formula  symmetry  case  theory  remark  result  experiment
HfZrSe2Te2  C2/m  sheet, 2 layers  rVV10  -  computed bandgap energy 0.0 eV  -
zinc metastannate  R32  neutral interstitial Li atom, 40-atom cell  PBEsol  -  largest displacement magnitude among host-lattice atoms 0.482 Å  -
Cd2ZnTe3  P3m1  (11-20) face, 9.2 Å film  SevenNet-l3i5+D3(BJ) (machine-learned potential)  -  specific surface energy 0.3 J m⁻²  -
D1a WNi4  -  (001) face, 5.3 Å film  PBE  -  computed bandgap energy 0.0 eV  -
Mg2Zn2SiGeS8  C2/m  -  PBEsol  -  E_form -0.7 eV/atom  -
TiVC2  R-3m  neutral C self-interstitial, 28-atom cell  PBE  -  electronic density of states near the Fermi level (within about 0.4 eV) 0.366 states/eV per atom  -
aluminium phosphide  -  (110) film, about 12 Å thick  HSE06@PBE  -  computed Eg (direct) 2.437 eV  -
cotunnite-type zirconium dioxide  Pnma  -  PBEsol  -  computed Eg (direct) 2.839 eV  ZrO2 (monoclinic, P21/c): smallest direct gap = 5.3 eV (electron energy loss spectroscopy)
Bi2Te2Se  R-3m  sheet, 2 layers  LDA  -  CBM depth below vacuum 4.9 eV  -
Sn2Si4C3Ge3  P3m1  -  RPBE  doubtful: it includes the strain energy of another functional's geometry  E_form 0.4 eV/atom  -
BaCo2As2  I4/mmm  (101) face, 3.7 Å film  PBEsol  -  mean distance to the closest neighbouring atom 2.456 Å; separation of the film's two opposite outermost atomic planes 2.672 Å; shortest interatomic distance 2.249 Å  -
layered hexagonal aluminum nitride  -  (11-20) face, 9.9 Å film  PBEsol  -  specific surface energy 2.1 J m⁻²  -
Cu3Zn3P4  P-43m  S substituting for P, 25% S  revPBE  -  electronic density of states near the Fermi level (within about 0.4 eV) 0.363 states/eV per atom  -
WZ indium(III) phosphide  -  (11-20) face, 8.4 Å film  PBE  -  specific surface energy 0.5 J m⁻²  InP (F-43m): surface energy = 0.86 J/m² (single crystal, (110) face, indentation bend fracture)
GdFeO3-type barium zirconium sulfide  -  (001) face, 14.1 Å film  PBE  -  ionization potential 5.7 eV  -
Li4Sr3PbN4  I-42m  -  vdW-DF-C09  -  V/N 18 A^3/atom  -
RhCo2  Immm  (010) face, 5.4 Å film  PBE  -  net magnetization 1.6 μB per atom  -
NaLiAl2O4  C2/m  (010) face, 5.7 Å film  HSE06@PBE  -  ionization potential 6.9 eV  -
Ni6CuAl  P4/mmm  Zn substituting for Cu, 1 in 4  PBEsol  -  energy of substitution -0.7 eV  -
Au3Ag2  Immm  (001) face, 14.3 Å film  PBE  -  electronic density of states near the Fermi level (within about 0.2 eV) 0.256 states/eV per atom  -
rutile HfO2  P42/mnm  (001) surface, 4.8 Å film  PBEsol  -  specific surface energy 2.4 J m⁻²  -
HfSnS2Se2  Pm  -  PBE+D3(BJ)  -  V/N 24 A^3/atom  -
ilmenite cadmium metastannate  -  -  PBE0@PBE  -  computed bandgap energy 3.4 eV  band gap = 3.07 eV (ilmenite)
zirconium trialuminide  C2/m  Hf substituting for Zr, 1 in 8  PBE  -  electronic density of states near the Fermi level (within about 0.4 eV) 0.264 states/eV per atom  -
ε-dititanium nitride  -  -  PBE+U  -  electronic density of states near the Fermi level (within about 0.4 eV) 0.468 states/eV per atom  -
LaPd2Ge2  I4/mmm  Ba substituting for La, 1 in 5  PBE  -  electronic density of states near the Fermi level (within about 0.4 eV) 0.621 states/eV per atom  -
Hf2ZrS3  R32  -  optB88-vdW  -  computed bandgap energy 0.0 eV  -
HfZrNbN3  Imm2  (010) surface, 6.8 Å film  PBE  -  electronic density of states near the Fermi level (within about 0.2 eV) 0.361 states/eV per atom  -
Tl2WCl6  Fm-3m  (111) face, 17.4 Å film  PBE  -  computed bandgap energy 0.0 eV  -
bismuth(III) sulfide  -  sheet  LDA  -  CBM depth below vacuum 5.6 eV  -
tantala  C2/m  (001) face, 10.3 Å film  LDA  -  specific surface energy 1.1 J m⁻²  -
Ba2PbSnO6  C2/m  neutral vacancy on the Ba sublattice, 30-atom cell  r2SCAN  -  net μ_spin per cell 2 μB; largest local spin magnetic moment μ_spin 0.168 μB  -